First-principles data

Crystal, Symmetry, System, Theory, Remark, Calculated electronic band gap [eV], experimental value
rhombohedral LuBiO₃, R-3, -, HSE06, -, 3.69, -
orthorhombic TaNbTi, Imma, with the lattice vectors of TaNbMn, HSE06, doubtful: it relaxed to a cell whose proportions differ from the given one's by over 8%, 0.00, -
RbNa4CuO2Se, P4/mmm, on the lattice of KNa4CuO2Se, r2SCAN, -, 1.92, -
monoclinic SrBi₂O₄, C2/m, uniaxial strain ε = -1% along [001], HSE06+D3(BJ), -, 3.70, -
triclinic Mg₅CdS₂Se₂Te₂, P1, with the lattice vectors of Mg₅ZnS₂Se₂Te₂, r2SCANh, -, 2.91, -
trigonal Mg₃Cd₃Se₂Te₄, P3m1, +0.5% (0001) biaxial strain, RS-DDH, -, 1.98, -
Ra2YPO6, Fm-3m, -, HSE06, -, 6.18, -
GaBr2I, C2/m, -, r2SCAN+rVV10, -, 1.80, -
orthorhombic ordered Mg₀.₅Zn₀.₅O, Pmmn, -0.75% (100) biaxial strain, B1WC, -, 3.95, "Mg0.5Zn0.5O (alloy): band gap 4.5 eV (film, metastable solid solution)"
triclinic CaAlGa₃O₇, P1, -, DD-RSH-CAM, -, 6.96, -
tetragonal ordered NaAgCl₁.₅Br₀.₅, P4/mmm, -, HSE06, -, 2.47, -
NbIrSn, F-43m, +1.6% biaxial strain in the (001) plane, LDA, -, 0.48, -
rhombohedral ordered Mg₀.₂₅Hg₀.₇₅S₀.₇₅Se₀.₂₅, R3m, with the lattice vectors of CdHg₃S₃Se, r2SCAN50+SOC, -, 2.55, -
trigonal ordered ZrS₀.₅Se₁.₂₅Te₀.₂₅, P3m1, -, LDA (VWN), -, 0.00, -
ZrCuIn, P63/mmc, on the lattice of ZrAuIn, LDA, -, 0.00, -
tetragonal KMgP, P4/nmm, -, RS-DDH, -, 2.72, -
hexagonal NiGaO₃, P6₃/mmc, -1% (11-20) biaxial strain, r2SCAN, -, 0.00, -
C4O6, P21/c, at 8 GPa, SOGGA, -, 3.58, -
monoclinic WV₃Si₃Ge, Pm, -, PBEsol, -, 0.00, -
rhombohedral TaWTi₂C₄, R3m, -, HSE06, -, 0.00, -
half-Heusler titanium cobalt antimonide, F-43m, +0.8% (001) biaxial strain, GW (G0W0@PBE), -, 1.40, -
α-tin, Fd-3m, uniaxial strain ε = -0.8% along [001], PBEsol, -, 0.00, unstrained Sn (Fd-3m): band gap 0 eV (at an unstated temperature)
tetragonal Fe₂AlSi, P4/mmm, -3.6% (100) biaxial strain, GW (G0W0@PBEsol), -, 0.00, -
orthorhombic PbSi₇C₂Ge₆, Imm2, -, BEEF-vdW, -, 0.00, -